Formula  Space group  System  experiment  Theory  Remark  Calculated band gap [eV]
Ba3SeTe2  P-6m2  -  -  GW (G0W0 from PBE)  -  2.82
Sn2SSe  P4/mmm  -  -  HSE06 hybrid DFT  doubtful: the step to a band edge, which was taken from another method's bands, may not hold here  0.00
MoWS2Se2  P3m1, no. 156  -  MoWS2Se2 (alloy, P63/mmc): optical gap = 1.74 eV (nanostructure, UV-Vis absorbance)  DFT-LDA  -  0.61
Pb3GeS4  P4/mmm, no. 123  -  -  HSE06 hybrid DFT  -  0.69
WSSe  -  two-dimensional structure  -  HSE06@PBE  -  2.26
CuS  P4_2/mmc, no. 131  ε_[110] = +3%, uniaxial  -  GGA-PBEsol  -  0.00
β-tridymite SiO2  -  +0.8% (10-10) biaxial strain  unstrained SiO2 (phase not stated): band gap = 9.0 eV (indirect)  PBE+D3(BJ)  -  5.40
HfSSe  P3m1, no. 156  -3.6% biaxial strain parallel to (0001), zero out-of-plane strain  -  PBE+D3(BJ)  -  0.00
InAlAsP  Pmm2  +2% uniaxial strain along [100]  -  GGA-PBE  -  0.93
GeSb2Te4  -  sheet, -1% uniaxial strain along a shortest lattice vector  -  HSE06@PBE  doubtful: the step to a band edge, which was taken from another method's bands, may not hold here  1.13
YZrCl2  -  sheet  -  GGA-PBE  -  0.00
ScZnAlO4  R3m  -  -  GGA-PBEsol  -  2.45
WMoS4  P-6m2  -  WMoS4 (alloy, P63/mmc): band gap = 1.4 eV (photoluminescence at ambient conditions)  DFT-LDA  -  0.77
alpha-Zn3P2  P4_2/nmc, no. 137  +1.6% (001) biaxial strain  unstrained Zn3P2 (P42/nmc): band gap = 1.5 eV  HSE06@PBE  -  0.82
BiAuK2  F-43m, no. 216  -  -  revPBE  -  0.00
InScYN3  P3m1, no. 156  -0.8% (10-10) biaxial strain  -  PBE0  -  2.94
MoSSe  P-6m2, no. 187  -  MoSSe (Janus 1H monolayer, P3m1): optical gap = 1.75 eV (monolayer, 77 K, photoluminescence)  GLLB-SC  -  0.95
PbSnSTe  Pmn2_1, no. 31  -1% (010) biaxial strain  -  rev-vdW-DF2  doubtful: the gap is so narrow that the bands may be crossed or inverted  0.12
GaInN2  P-4m2  at 1.5 GPa  In0.5Ga0.5N (alloy, wurtzite, P63mc): band gap = 1.75 eV (film, 295 K, optical absorption)  r²SCAN0  -  2.38
V3Sb2  R-3m  +2% biaxial strain in the (0001) plane  unstrained V3Sb2 (R-3m): band gap = 0 eV (a metal, no gap)  revTPSS  -  0.00
CdZn2Se3  Cmc2_1, no. 36  cell parameters taken from Zn2CdS3  -  HSE06@PBE  -  2.57
RuPd2NiGe2  P-4m2  -  -  LAK  -  0.00
SnZnSSe  Amm2, no. 38  6 GPa  -  r²SCAN+rVV10  -  0.00
HfWC2  R-3m  -1.2% biaxial strain in the (11-20) plane  -  GGA-PBE  -  0.00
PbAg2O2  C2/c, no. 15  -1.5% (001) biaxial strain  -  GGA-PBE  -  1.29
beta-GaSe  P6_3/mmc, no. 194  -  band gap = 2.0 eV  GW (G0W0 from PBE)  -  1.66
CuBiTeCl2  Cmcm  -  -  HSE06 hybrid DFT  -  2.14
Pd2Si  P6_3/mmc, no. 194  cell parameters taken from Ni2Si  unstrained Pd2Si (P-62m): band gap = 0 eV (a metal, no gap)  DFT-LDA  -  0.00
Sn2ScKO6  Amm2, no. 38  -  -  PBE0  -  3.74
PbSiC2  Pmm2, no. 25  0.5 GPa  -  rev-vdW-DF2  -  0.00
Bi2SnTe4  -  two-dimensional structure  -  HSE06 hybrid DFT  -  1.11
BaTi2SnS6  P4/mmm  at 2 GPa  -  GGA-PBE  -  0.00